Simulation summary

With rSCAN, we obtain for SrMgTi2O6 in I4mm, tetragonal a calculated bandgap energy of 2.9 eV. With optB88-vdW, we obtain for NaNbSeS in P-6m2, hexagonal a calculated bandgap energy of 0.6 eV. With PBE+U, we obtain for In2Mn2Ga2O9 in Pbam, orthorhombic a largest local spin magnetic moment μ_spin of 3.120 μ_B. With GGA-PBE, we obtain for t-ZrO2 (-1.5% biaxial strain parallel to (110)) a lowest Γ-point phonon frequency excluding acoustic modes (imaginary reported as negative) of 97.68 cm^-1, an ε_∞ (isotropic average) of 5.523 and a n_∞ (orientational average) of 2.350. Experiment gives ZrO2 (tetragonal, P42/nmc) a refractive index of 2.05 (film, visible region, approximate). Experiment gives unstrained ZrO2 (tetragonal, P42/nmc) an electronic permittivity of 4.9 (average over directions). With r²SCAN, we obtain for a sheet of ScSnSbTe4 (remark: doubtful) an E_vac − E_VBM of 4.5 eV. With GGA-PBEsol, we obtain for KCrBr3 in Pm-3m, cubic a volume of 28 A^3/atom. With GGA-PBEsol, we obtain for a sheet of WSSe (+1.5% biaxial strain in its plane) (remark: doubtful) an E_vac − E_VBM of 5.8 eV. With GGA-PBEsol, we obtain for Ba2ZrTiS6 in P-3m1, trigonal an E_f of -1.8 eV atom⁻¹. With GGA-PBE, we obtain for Y2Sc2InN5 in I4mm, tetragonal (+2% biaxial strain parallel to (001)) a total energy per atom referenced to zero strain of 9.874 meV/atom and an average in-plane stress (σ_xx + σ_yy)/2 (tensile > 0) of 5.603 GPa. Calculations on RbPb2PBr2 in P-6m2, hexagonal (-2% biaxial strain parallel to (0001)) with PET-MAD-S 1.6 (machine-learned potential) yield a total energy per atom referenced to zero strain of 4.100 meV/atom and an average in-plane stress (σ_xx + σ_yy)/2 (tensile > 0) of -1.038 GPa. Calculations on Nb5S4 in I4/m, tetragonal with PET-OMat-S (machine-learned potential) yield a bulk modulus of 138 GPa. Calculations on Sc2AgGeN4 in P-6m2, hexagonal with PET-MAD-S 1.6 (machine-learned potential) (remark: without LO-TO splitting) yield a highest Γ-point phonon frequency of 603 cm^-1. With rev-vdW-DF2, we obtain for NbPBr in P-6m2, hexagonal a density of states N(E) averaged over approximately E_F ± 0.2 eV of 0.454 states/eV per atom. With GGA-PBEsol, we obtain for Pd2InBi in Pmn21 a density of states N(E) averaged over approximately E_F ± 0.2 eV of 0.428 states/eV per atom. With r2SCAN+SOC, we obtain for TlCl in F-43m, cubic a volume of 45 A^3/atom. Experiment gives TlCl (Pm-3m) a volume of 29.68 Å³/atom (diffraction). With GGA-PBE, we obtain for GaAlN2 in P3m1 (-1% biaxial strain in the (0001) plane) a direction-averaged hole mass m_h (harmonic mean) of 0.597 m₀.